First-principles data

Nb2O2F3 (space group C2/c) by r²SCAN+rVV10 => V/N 12.7 Å^3/atom [expt.: volume 12.79 Å³/atom (296 K, diffraction)]
(10-10)-oriented hexagonal CrGe surface (space group P6/mmm), 14.3 Å film by HISS => electronic DOS in a window of about ±0.2 eV centered on the Fermi energy 0.317 states/eV per atom